First-principles data

At the DFT-HSE06 level, Mn5Si3O12 garnet shows a computed bandgap of 2.83 eV.

According to r2SCAN+D4, hydroxyl topaz (Al2SiO4(OH)2) in Pnma has a computed bandgap of 6.41 eV.

At the PBE0 level, cubic Hf3N4 in I-43d shows a computed bandgap of 2.65 eV. As measured, Hf3N4 (I-43d) has a band gap of 2.05 eV (soft X-ray absorption and emission spectroscopy).

At the B3LYP level, Cs2MgGe3Se8 in P212121 (remark: it relaxed far from the starting structure) shows a computed bandgap of 2.89 eV. As measured, it has a band gap of 2.04 eV (orthorhombic).

At the MS2 level, CaIrO3 in Cmcm shows a computed bandgap of 0.00 eV. When CaIrO3 (Cmcm) is measured, the band gap is 0.34 eV (post-perovskite, resistivity).

At the evGW0 level, defect chalcopyrite HgIn2Te4 in I-4 (at the r2SCAN+rVV10 geometry) shows a computed bandgap of 1.52 eV. When HgIn2Te4 (I-4) is measured, the band gap is 0.86 eV.

At the r2SCANh level, beta-LiGaO2 (single point on the r2SCAN geometry) shows a computed bandgap of 4.85 eV. In experiments on LiGaO2 (Pna21), the optical gap is 5.6 eV (at an unstated temperature, on a sample made by ion exchange).

According to DFT-HSE06, Rb2Zn3(SeO3)4 in P21/c (single point on the r2SCAN geometry) has a computed bandgap of 5.64 eV.

At the r2SCAN0 level, Tl6SI4 in P4/mnc (on the r2SCAN+rVV10 structure) shows a computed bandgap of 2.86 eV. Measurements on it find a band gap of 2.1 eV.

According to B3LYP, Na3As-type Na3Sb has a computed bandgap of 1.39 eV. In experiments on it, the band gap is 1.1 eV (hexagonal, Na3As type, n-type).

According to DFT-HSE06, alpha-GeSe in Pnma (at the r2SCAN+rVV10 geometry) has a computed bandgap of 1.36 eV. Measurements on GeSe (Pnma) find a band gap of 1.0 eV (single crystal, optical absorption).

According to HSE06+D3, monoclinic KClO3 has a computed bandgap of 7.29 eV. As measured, it has a band gap of 8.0 eV (reflection and photoemission yield spectra).